DFT results

compound & symmetry & system & method & remark & result & experiment \\
\hline
MoTa2Si6 & C222, No. 21 & - & MACE-MPA-0 (machine-learned potential) & - & isotropic shear modulus μ (Hill approximation) 168.0 GPa; Hill Young's modulus EH 415.8 GPa & - \\
Zn4Se3Te & Pmm2, No. 25 & - & Stillinger-Weber (force field) & - & volume 24.3 A^3/atom & - \\
beta-CuCl & - & -0.8% uniaxial deformation along [1-100] & r2SCAN+D3(BJ) & - & hole effective mass (harmonic mean over directions) 1.181 mₑ; strain energy Es 0.091 meV/atom; σ (uniaxial, tension positive) -0.197 GPa & unstrained CuCl (F-43m): hole mass 2 m_e (from emission band temperature shift, exciton-electron collision emission) \\
Na4IrO4 & I4/m & at 10 GPa & DFT (PBE) & without LO-TO splitting & highest phonon wavenumber at q = 0 (without LO–TO splitting) 739 cm^-1 & - \\
InTl2LiF6 & Fm-3m, No. 225 & +1% uniaxial deformation along [001] & DFT (PBE) & - & volume 15.8 A^3/atom & - \\
Sn6CuAu2Ni3 & P-3m1, No. 164 & - & PET-OMat-S (machine-learned potential) & - & bulk modulus B0 92 GPa & - \\
CdS & P-6m2, No. 187 & - & DFT-LDA & - & volume 19.8 A^3/atom & CdS (F-43m): volume 24.81 Å³/atom (diffraction) \\
Li2NiW2O8 & P-1 & -0.5% biaxial strain in the (010) plane & DFT (PBEsol) & - & volume 10.1 A^3/atom & unstrained Li2NiW2O8 (P-1): volume 10.34 Å³/atom (diffraction) \\
Sc3Y2N5 & R-3m, No. 166 & biaxial ε∥ = +0.5%, (0001) plane & DFT-LDA & - & lattice strain perpendicular to the (0001) planes -0.259 % & - \\
2H-WSe2 & P63/mmc, No. 194 & uniaxially strained by +3% along [11-20], zero transverse strain & PBE0 & - & calculated band-gap energy 2.02 eV & unstrained WSe2 (layer-type, P63/mmc): band gap 1.2 eV \\
body-centered cubic Ni & - & - & r2SCAN meta-GGA & - & total magnetic moment per atom 0.63 μB/atom & Ni (bcc, Im-3m): saturation moment per atom 0.52 μB (film, grown on GaAs(100), thickness up to 3.5 nm) \\
In2Ag9Au & Cmmm, No. 65 & biaxial ε∥ = +2.4%, (001) plane & DFT (PBE) & - & a 6.084 Å; cell length b 18.27 Å; unit cell dimension c 4.039 Å; density ρ 10.34 g/cm³; mean distance to the closest neighbouring atom 2.940 Å; shortest center-to-vertex distance in the Au coordination polyhedron 2.918 Å & - \\
MnCaSe2 & I41/amd, No. 141 & - & r2SCAN meta-GGA & doubtful & hole effective mass (harmonic mean over directions) 0.571 mₑ & - \\
GaIn3Se2S2 & P3m1, No. 156 & - & PBE+D3(BJ) & - & minimum optical phonon frequency ω_min at the Γ point (imaginary modes negative) 20.07 cm^-1 & - \\
NbTa2 & P-3m1 & - & DFT (PBE) & without LO-TO splitting & highest phonon wavenumber at q = 0 (without LO–TO splitting) 168 cm^-1 & - \\
B4P3N & P-43m & - & GFN1-xTB (tight binding) & - & minimum optical phonon frequency ω_min at the Γ point (imaginary modes negative) 302.5 cm^-1 & - \\